Calculated properties

Compound	Space group	System	Method	Remark	Result	observed
Hg5Se4Te	R3m, No. 160	-	r2SCANh+SOC	-	average volume per atom 30.1 Å³/atom	-
ZrS3	P21/m, No. 11	uniaxial strain ∥ [010]: -1.5%	GFN1-xTB (tight binding)	doubtful: it relaxed to a cell whose proportions differ from the given one's by over 8%	E_strain 1.194 meV/atom; uniaxial stress (tension positive) -1.342 GPa	-
SrCa2Zn	P4/mmm, No. 123	-	r2SCAN	-	phonon-induced electrical resistivity parallel to the basal plane at 300 K 21.55 μΩ cm; e-ph resistivity at 300 K (I ∥ c) 16.21 μΩ cm; λ_e-ph 0.239; 300 K electron mean free path 10.03 nm	-
1T-TiS2	-	-	HSE06+D3(BJ)	-	average volume per atom 17.9 Å³/atom	volume 19.14 Å³/atom (diffraction)
InGa2Al3As6	P3m1	+3% biaxial strain in the (0001) plane	PBEsol+D3(BJ)	-	average volume per atom 24.1 Å³/atom	-
Sc2C	P63mc, No. 186	-	PBEsol	-	ρλ along the c-axis 46.37 10⁻¹⁶ Ω m²	-
K5AuCl4	C2/m, No. 12	-	r2SCAN	-	static ε_r 5.1	-
Ba2Au	R-3m, No. 166	-	PBEsol	-	direction-averaged ρλ 23.35 10⁻¹⁶ Ω m²; product of resistivity and electron mean free path in the ab plane 24.45 10⁻¹⁶ Ω m²; ρλ along the c-axis 21.42 10⁻¹⁶ Ω m²; ν_VRH 0.294; longitudinal sound speed in the polycrystalline material 1.901 km/s; v_t (polycrystal) 1.026 km/s	-
LiTaIrAl	F-43m, No. 216	-	PET-MAD-S 1.6 (machine-learned potential)	-	Hill shear modulus 93.19 GPa; isotropic Young's modulus in the Voigt–Reuss–Hill (VRH) scheme 239.5 GPa; elastic tensor component C11 258.9 GPa; elastic tensor component C12 149.1 GPa; elastic tensor component C44 132.9 GPa; ν_VRH 0.285	-
AuAg2In	P4/mmm	-	PBEsol	-	theoretical electronic band gap 0.00 eV	-
Na2CaPbBr6	R3, No. 146	-	LC-ωPBE+SOC	-	elastic tensor component C33 29.75 GPa; elastic tensor component C44 10.80 GPa; ν_VRH 0.329; longitudinal sound speed in the polycrystalline material 2.847 km/s; v_t (polycrystal) 1.437 km/s; θ_D^el 150.7 K	-
Be2CuScTe4	I-42m	-	HSE06	-	theoretical direct gap E_g,dir 2.283 eV	-
BaY3Pd	Pm-3m, No. 221	-	PBEsol	-	bulk modulus B_0 45 GPa	-
KHBr2	I4/mcm	-	SevenNet-0 (machine-learned potential)	-	Hill shear modulus 3.77 GPa; isotropic Young's modulus in the Voigt–Reuss–Hill (VRH) scheme 9.76 GPa; elastic tensor component C11 16.53 GPa; elastic tensor component C12 11.61 GPa; elastic tensor component C13 2.22 GPa; elastic tensor component C33 11.31 GPa	-
CdSnO3	R-3c, No. 167	-	r2SCAN	-	average volume per atom 12.3 Å³/atom	-
BaIrTe	P-6m2, No. 187	-	LDA	-	formation energy -0.55 eV per atom	-
Ca2Mg2SiGe	Pmc21, No. 26	-	HSE06	-	average volume per atom 23.1 Å³/atom	-
CsLi2N	P1	-	r2SCAN	-	average volume per atom 21.0 Å³/atom	-
KNa2ZnH5	Immm, No. 71	under biaxial strain of -1.5% in the (001) plane, other dimensions fixed	PBEsol	-	static ε_r 13.5	-
Y3Fe2Hg	P4/mmm, No. 123	-	PET-OMat-S (machine-learned potential)	not the ground state	average volume per atom 21.4 Å³/atom	-
RbKLiAs	P21/m, No. 11	-	r2SCAN	-	frequency of the lowest Γ-point optical mode (negative values denote imaginary frequencies) 52.99 cm-1	-
RuPtAl2	Pmmm	-	HSE06	-	density of states N(E) averaged over approximately E_F ± 0.2 eV 0.167 states/eV per atom; mean magnitude of the group velocity on the Fermi surface 9.272 10⁵ m/s	-
MgCdPbZnSe4	I-4, No. 82	-	HSE12s	-	theoretical direct gap E_g,dir 2.810 eV	-
Mg2Hg2Te3Se	Cm, No. 8	-	TASK	-	CBM effective mass 0.18 m0	-
MgCd2ZnS2O2	Pm, No. 6	-	rMS-RPBEl	-	orientationally averaged effective hole mass (harmonic average) 0.535 m0	-
Zr2InN	P63/mmc	+2% biaxial strain in the (11-20) plane, other dimensions held	PET-OMAD-S (machine-learned potential)	-	frequency of the lowest Γ-point optical mode (negative values denote imaginary frequencies) 57.24 cm-1	-
Ca6SiGeO2	Imm2, No. 44	external pressure of 2 GPa	HSE06	-	theoretical electronic band gap 0.54 eV	Ca6SiGeO2 (alloy, Pnma) at ambient pressure: band gap 0.84 eV (diffuse reflectance)
KZnP	P63/mmc, No. 194	in the RbZnP lattice	HSE06	-	mean NN distance 2.787 Å; ⟨d⟩ from the K site to its 12 NNs 3.613 Å	-
V2WB6	R-3m	-	PBEsol	-	frequency of the lowest Γ-point optical mode (negative values denote imaginary frequencies) 199.1 cm-1	-
CuAl3As2Se2	P-4m2, No. 115	-	mBEEF	-	theoretical electronic band gap 1.55 eV	-
Ba2Cu2STeSe	Cm	+2% biaxial strain in the (001) plane	PBEsol	without LO-TO splitting	highest phonon wavenumber at q = 0 (without LO–TO splitting) 261 cm-1	-
B6P2AsSb3	P3m1, No. 156	-	HSE06	-	theoretical electronic band gap 0.82 eV	-